DFT results

According to r2SCAN, Sr2BiSbO6 (space group R-3) has an average electron effective mass of 0.47 m₀.
At the rSCAN level, elpasolite Cs₂NaScCl₆ shows a volume per atom of 28.7 Å³/atom.
At the SevenNet-0 (machine-learned potential) level, tetragonal Hf1 Se4 Zn2 (space group I4̄2m) shows a volume per atom of 27.1 Å³/atom.
At the r2SCAN+rVV10 level, Sb4SSe3Te2 (space group R3m) (-3% biaxial strain in the (0001) plane, other dimensions held) (remark: doubtful: the gap is so narrow that the bands may be inverted) shows a mh* (harmonic average over directions) of 0.397 m₀.
At the HSE06 level, rhombohedral Ba1 In2 O6 Sn1 (space group R3̄) (remark: doubtful: it includes the strain energy of another functional's geometry) shows an enthalpy of formation of -1.95 eV/atom.
At the HSE06 level, MgNi5Sn (space group P4/mmm) (on the lattice of MgPd5Sn) shows a magnetization M of 0.61 μB per atom.
According to r2SCAN+D3(BJ), monoclinic As2 Ge3 Sb1 (space group C2/m) (+1.5% equibiaxial strain in (001)) has a theoretical energy band gap of 0.22 eV.
At the rMGGAC level, trigonal Li1 Rh1 Se2 (space group P3̄m1) (under an applied pressure of 8 GPa) shows a theoretical energy band gap of 0.90 eV.
At the WC level, Cu2MnGeS4 (space group I-42m) shows a magnetization M of 0.62 μB per atom.
At the r2SCAN level, tetragonal Co1 Ga2 Mg1 Sr1 (space group P4/mmm) (FM ordering) (remark: doubtful: the average over energy may be far from the value at the Fermi level itself, and can even change the other way) shows a N(E) within ~0.4 eV of EF of 0.308 states/eV per atom.
At the HISS level, cubic Co1 Cu3 Mo4 Nb4 Ti4 (space group P4̄3m) shows a N(E) within ~0.4 eV of EF of 0.609 states/eV per atom, a DOS spin polarization near EF of 10.35 % and a largest on-site spin moment of 1.814 Bohr magnetons.
At the r2SCAN level, orthorhombic As2 Fe1 Li4 (space group Immm) shows a magnetization M of 0.47 μB per atom.
At the r2SCAN level, cubic Br3 Cd3 Sb1 (space group Pm3̄m) shows a bulk modulus B of 46 GPa.
At the SevenNet-l3i5 (machine-learned potential) level, Fe4CoGa5 (space group P4/mmm) shows a bulk modulus B of 134 GPa.
According to PBEsol, orthorhombic ordered InTe₀.₅Se₀.₅ (space group Fmmm) (-1.5% equibiaxial strain in (010)) has an energy relative to the unstrained structure of 3.040 meV atom⁻¹ and a mean biaxial stress (tension positive) of -1.068 GPa.
According to MACE-MPA-0 (machine-learned potential), orthorhombic Co1 Ni1 Rh1 V1 (space group Pmmm) has a lowest ω_opt(Γ) (< 0 if imaginary) of 152.3 cm-1.
Experimentally, Nb2CS2 (MXene) has a band gap of 0 eV (a metal, no gap). At the rev-vdW-DF2 level, 1T-Nb2CS2 (space group P-3m1) shows a theoretical energy band gap of 0.00 eV.
At the PBEsol level, rhombohedral C2 Hf1 Si1 (space group R3m) ([0001] axis strained by +2.25%, remaining dimensions unchanged) shows a median optical transition energy E_med of 3.919 eV, an energy relative to the unstrained structure of 7.592 meV atom⁻¹ and a σ (uniaxial, tension positive) of 8.307 GPa.
As measured, SiC (R3m) has a volume of 10.34 Å³/atom (diffraction). According to GAM, 84R-SiC (space group R3m) has a volume per atom of 10.2 Å³/atom.
At the GFN1-xTB (tight binding) level, rhombohedral Ag6 Pd1 (space group R3̄m) (under an applied pressure of 10 GPa) shows a volume per atom of 17.3 Å³/atom.
At the PBEsol level, orthorhombic Ir3 Ni1 Si2 (space group Ibam) shows a volume per atom of 14.1 Å³/atom.
At the HSE06 level, monoclinic Br2 Cl4 Cs2 Hf1 (space group C2/m) shows a theoretical min. direct gap of 5.091 eV.
When NbS2 (P-3m1) is measured, a = 3.42, c = 5.938 Å (film, 293 K, synchrotron powder XRD). When unstrained NbS2 (rhombohedral, R3m) is measured, the density is 4.4 g/cm³ (298 K). At the r2SCAN+D3(BJ) level, 1T-NbS₂ (-2.4% uniaxial strain parallel to [11̄00]) shows a unit cell dimension a of 3.310 Å, a c-axis lattice parameter of 5.888 Å, a density ρ of 4.600 g/cm3, a mean NN distance of 2.458 Å, a d_min(S–first shell) of 2.458 Å and a distance from sulfur to the furthest atom in its first coordination sphere of 2.469 Å.
At the PBEsol level, cubic Ge1 Pb1 Tm3 (space group Pm3̄m) shows a theoretical energy band gap of 0.00 eV.
At the LDA (VWN) level, SrMgPd2Hg (space group I-4m2) shows a N(E) within ~0.2 eV of EF of 0.377 states/eV per atom.
According to HSE06, tetragonal Ba1 Fe2 La1 O5 (space group P4/mmm) (FM ordering) (remark: doubtful: it includes the strain energy of another functional's geometry) has an enthalpy of formation of -2.46 eV/atom.
According to HSE06+D3, monoclinic ordered In₀.₂₅Ga₀.₇₅Te₀.₅Se₀.₅ (space group Cm) has a d_min(Ga–first shell) of 2.480 Å and a distance from gallium to the furthest atom in its first coordination sphere of 2.628 Å.
At the r2SCAN level, trigonal ordered Ta₀.₅Nb₀.₅N (space group P3̄m1) (+1.5% equibiaxial strain in (112̄0)) shows a volume per atom of 11.0 Å³/atom.
According to GW (G0W0 from r2SCAN), hexagonal Hf1 S1 Se1 (space group P6₃mc) has a theoretical min. direct gap of 2.655 eV.
According to vdW-DF-cx, monoclinic Co1 Cu5 Pt1 (space group Cm) (under biaxial strain of +2% in the (001) plane, other dimensions fixed) has a magnetization M of 0.24 μB per atom.
At the r2SCAN+rVV10 level, monoclinic B1 Pd1 Pt1 (space group P2/m) shows a N(E) within ~0.4 eV of EF of 0.253 states/eV per atom.
At the MACE-MPA-0 (machine-learned potential) level, rhombohedral ordered Cd₀.₂₅Zn₀.₇₅Se₀.₇₅Te₀.₂₅ (space group R3m) shows a polycrystalline shear modulus in the Voigt-Reuss-Hill approximation of 19.93 GPa, a Young's modulus E in the Hill approximation of 52.57 GPa, a C11 of 79.54 GPa, a C12 of 34.08 GPa, a C13 of 29.36 GPa and a C33 of 90.88 GPa.